Compound	Space group	Case	experiment	Method	Remark	Highest phonon wavenumber at q = 0 (without LO–TO splitting) [cm-1]
Hf₄Ru₅Ga	P4/mmm	-	-	MACE-MPA-0 (machine-learned potential)	without LO-TO splitting	218
Ni₃PdSn₃	Cm	-	-	MACE-MPA-0 (machine-learned potential)	without LO-TO splitting	221
Hf₈Ru₃Zn	P4/mmm	-	-	GGA-PBEsol	without LO-TO splitting	184
Ti₃Co₂NiSi₃	Cm	-	-	SevenNet-0 (machine-learned potential)	without LO-TO splitting	352
NaHgS	C2/m	-	-	GGA-PBEsol	without LO-TO splitting	333
C22H14N2	P21/c	at 1 GPa	-	HSE06+D3(BJ)	without LO-TO splitting	3608
CI₂OS	P2₁/c	-	-	rVV10	without LO-TO splitting	1743
Rb₃NbO₈	I4̄2m	on the lattice of K3NbO8	unstrained Rb3NbO8 (I-42m): highest zone-centre phonon 838 cm⁻¹ (powder, Raman)	r2SCAN meta-GGA	without LO-TO splitting	924
Sc₂Rh₄ZnAl	P4/mmm	-	-	MACE-MPA-0 (machine-learned potential)	without LO-TO splitting	317
Hf₆RhPb₂	P6̄2m	-	-	SevenNet-0 (machine-learned potential)	without LO-TO splitting	144
ZrPt₅Ag₂	I4/mmm	-	-	HSE06 hybrid DFT	without LO-TO splitting	194
Ru₃RhNiAl₅	P4mm	-	-	SevenNet-l3i5 (machine-learned potential)	without LO-TO splitting	370
ThSnS3	P21/m	-	-	MACE-MPA-0 (machine-learned potential)	without LO-TO splitting	298
La3AuO6	P2/m	-	-	GGA-PBEsol	without LO-TO splitting	628
CoRh3Sb4S4	R3	-	-	PET-OMat-S (machine-learned potential)	without LO-TO splitting	338
BiGa₂FeO₆	R3	-	-	GGA-PBEsol	not the ground state; without LO-TO splitting	649
Sc3In2N5	Immm	+3% biaxial strain in the (100) plane	-	GGA-PBEsol	without LO-TO splitting	575
2H-silver gallium oxide	-	-	AgGaO2 (3-layer polytype, R-3m): highest zone-centre phonon 674 cm⁻¹ (powder, Raman)	GGA-PBEsol	without LO-TO splitting	685
gallium tantalate (GaTaO₄)	Cmmm	-	-	PET-OMat-S (machine-learned potential)	without LO-TO splitting	794
Be2CuInTe4	I-42m	-	-	SevenNet-l3i5 (machine-learned potential)	without LO-TO splitting	407
AgTi4	R-3m	-	-	MACE-MPA-0 (machine-learned potential)	without LO-TO splitting	215
Co₂Cu₄Al₉	P3̄m1	-	-	SevenNet-0 (machine-learned potential)	without LO-TO splitting	331
LaIr₂GeSi	I4mm	-	-	GGA-PBEsol	without LO-TO splitting	379
MnNiAl₂	P4/mmm	-	-	r2SCAN meta-GGA	without LO-TO splitting	323